First-principles data

Li2PtGa (F-43m); DFT-PBEsol; lowest zone-centre optic mode frequency (negative when imaginary) 153.2 cm^-1
Ca2NiWO6 (I4/m); DFT-PBE; volume per atom 11.8 Å³ per atom; vs observed: Ca2NiWO6 (P21/c): volume = 11.50 Å³/atom (diffraction)
HfZr2SiO8 (Cm), using the HfZr2TiO8 cell parameters; SCAN (remark: doubtful); hole effective mass mh* harmonically averaged over directions 7.993 m_0
Rb2CsScF6 (I4/m), +2.4% equibiaxial strain in (110); DFT-PBEsol; strain energy 3.783 meV/atom; half-trace of the in-plane stress tensor (compression negative) 1.393 GPa
ordered Ta0.25Nb0.75C (Pmm2); AM05; density of states N(E) averaged over approximately EF ± 0.2 eV 0.455 states/eV per atom
Sr2RhO2S2 (Imm2); DFT-PBE; magnetic moment 0.12 Bohr magnetons per atom
BaPt2S3 (P4_12_12), +1.6% equibiaxial strain in (001); DFT (LDA); calculated Eg^dir 1.100 eV
AlSc2N3 (Immm); PET-OMat-S (machine-learned potential); E_f -1.64 eV per atom